Simulation summary

| compound | space group | system | theory | remark | result | measured |
|---|---|---|---|---|---|---|
| C$_2$N$_2$TaZr$_3$ | R$\bar{3}$m, rhombohedral | - | rev-vdW-DF2 | - | formation energy -1.49 eV per atom | - |
| MoPtZn | P4mm, tetragonal | - | GGA-PBEsol | - | elastic constant C33 242.5 GPa; elastic constant C44 106.3 GPa; Drude plasma energy (mean over directions) 5.369 eV; Drude plasma energy (in the basal plane) 5.767 eV; Drude plasma energy (along c) 4.467 eV; resistivity times mean free path, ρλ (mean over directions) 10.57 10⁻¹⁶ Ω m² | - |
| BaSrZn | P4/mmm, tetragonal | - | GGA-PBEsol | - | lowest optical phonon at the zone centre (negative if imaginary) 30.21 cm⁻¹; resistivity from phonons at 300 K (in the basal plane) 35.03 μΩ cm; resistivity from phonons at 300 K (along c) 57.86 μΩ cm; electron-phonon coupling constant λ 0.392; electrons' mean free path at 300 K 4.961 nm | - |
| AuPd$_5$ | P4/mmm, tetragonal | - | EAM (force field) | - | elastic constant C44 64.37 GPa; Poisson's ratio (Hill average) 0.391; longitudinal speed of sound in a polycrystal 4.287 km/s; transverse speed of sound in a polycrystal 1.813 km/s; elastic Debye temperature 246.9 K | - |
| CaMgSi (calcium magnesium silicide) | F$\bar{4}$3m, cubic | - | GGA-PBEsol | without LO-TO splitting | highest zone-center phonon frequency 277 cm⁻¹ | - |
| IrSrZn | P$\bar{6}$m2, hexagonal | - | HSE06 hybrid DFT | - | formation energy -0.19 eV per atom | - |
| ilmenite-type sodium manganese trichloride | - | (11$\bar{2}$0) biaxial strain, ε = +1.5% | GGA-PBEsol | - | volume 23.1 Å³ per atom | unstrained NaMnCl3 (R-3): volume = 23.36 Å³/atom (diffraction) |
| S$_3$SeTe$_4$Zn$_8$ | P3m1, trigonal | - | HSE06 hybrid DFT | - | computed band gap 1.29 eV | - |
| AlGa$_3$N$_4$ | I$\bar{4}$2m, tetragonal | (001) biaxial strain, ε = -1.2% | GGA-PBEsol | without LO-TO splitting | highest zone-center phonon frequency 713 cm⁻¹ | - |
| Pd$_4$Sn | Cmmm, orthorhombic | - | HSE06 hybrid DFT | without LO-TO splitting | highest zone-center phonon frequency 214 cm⁻¹ | - |
| HfPt$_2$V | Imma, orthorhombic | - | WC | - | formation energy -0.61 eV per atom | - |
| CsN$_2$Ta | Fd$\bar{3}$m, cubic | in the CsVN$_2$ lattice | HSE06 hybrid DFT | - | lowest optical phonon at the zone centre (negative if imaginary) -350.1 cm⁻¹ | - |
| SSi$_2$Te$_3$ | Cm, monoclinic | - | r²SCAN+D3(BJ) | - | density 3.945 g/cm³; mean distance to the nearest neighbour 2.335 Å; lattice constant a 11.76 Å; lattice constant b 6.165 Å; lattice constant c 6.461 Å; β of the conventional cell 122.1 ° | - |
| BaN2 | C2/c | - | r2SCAN meta-GGA | - | density of states within about 0.2 eV of the Fermi level 0.476 states/eV per atom | - |
| C$_2$KO$_2$ | C2/m, monoclinic | - | GGA-PBEsol | - | static dielectric constant 5.1 | - |
| Cs$_2$NaSeTaTe$_3$ | Cm, monoclinic | - | r2SCAN meta-GGA | - | formation energy -1.04 eV per atom | - |
| Mo$_4$Nb$_2$W$_3$ | P$\bar{3}$m1, trigonal | (0001) biaxial strain, ε = -0.5% | GGA-PBEsol | without LO-TO splitting | highest zone-center phonon frequency 258 cm⁻¹ | - |
| gamma'-molybdenum monocarbide | - | at a pressure of 8 GPa | PET-OMat-S (machine-learned potential) | - | volume 10.2 Å³ per atom | - |
| PtRu | P$\bar{6}$m2, hexagonal | - | GGA-PBEsol | - | formation energy 0.12 eV per atom | - |
| AuSbS2 | Pnma | - | rVV10 | - | volume 24.9 Å³ per atom | - |
| TaVW2 | P2/m | - | GGA-PBEsol | - | Poisson's ratio (Hill average) 0.355; longitudinal speed of sound in a polycrystal 4.803 km/s; transverse speed of sound in a polycrystal 2.277 km/s; elastic Debye temperature 306.2 K | - |
| Ag2SiS3 | Cmc21 | - | r2SCAN meta-GGA | - | lowest optical phonon at the zone centre (negative if imaginary) 24.26 cm⁻¹; mean electronic relative permittivity 6.178; long-wavelength refractive index (mean over directions) 2.486 | - |
| BiLaNa$_2$S$_4$ | P2/m, monoclinic | uniaxial [100] strain of +1.5% | r²SCAN+D4 | - | volume 24.6 Å³ per atom | - |
| S$_2$Se$_4$VZr$_2$ | P3m1, trigonal | - | r2SCAN meta-GGA | doubtful: it includes the strain energy of another functional's geometry | formation energy -1.36 eV per atom | - |
| BeSSe$_4$Zn$_4$ | R3m, rhombohedral | - | GGA-PBEsol | - | volume 20.6 Å³ per atom | - |
| NbTi$_5$ | P6/mmm, hexagonal | - | HSE06 hybrid DFT | - | elastic Debye temperature 445.9 K | - |
| Li3BiS4 | I-42m | - | GGA-PBEsol | - | computed smallest direct gap 1.068 eV | - |
| F$_7$K$_3$Zn$_2$ | I4/mmm, tetragonal | +2.4% (100) biaxial strain, out-of-plane dimension fixed | r2SCAN meta-GGA | - | energy relative to the unstrained cell 6.948 meV/atom; mean in-plane stress, positive in tension 2.957 GPa | - |
| AlCoNiTi | Pmmm, orthorhombic | - | HSE06 hybrid DFT | doubtful: it includes the strain energy of another functional's geometry | formation energy -0.40 eV per atom | - |
| F$_4$Ga$_2$V | I4/mmm, tetragonal | - | GGA-PBEsol | without LO-TO splitting | highest zone-center phonon frequency 559 cm⁻¹ | - |
| Mg4Sn3GeSb8 | P1 | - | AM05 | - | computed band gap 0.36 eV | - |
| AgCl$_6$MnSc | P312, trigonal | in the KScMnCl$_6$ lattice | DFT-LDA | - | largest spin moment on one atom 4.300 μB | - |